elpasolite CLYC by r2SCAN+rVV10 -> E_f -2.54 eV per atom
K4ZnP2 (R-3m) by r2SCAN+rVV10 -> E_f -0.52 eV per atom
WRh3 (P63/mmc) by r2SCAN -> atomic volume 14.0 Å^3/atom [measured: volume = 14.00 Å³/atom (diffraction)]
ordered Hg0.75Zn0.25Te (P-43m) by HSE06 -> computed band gap Eg 0.49 eV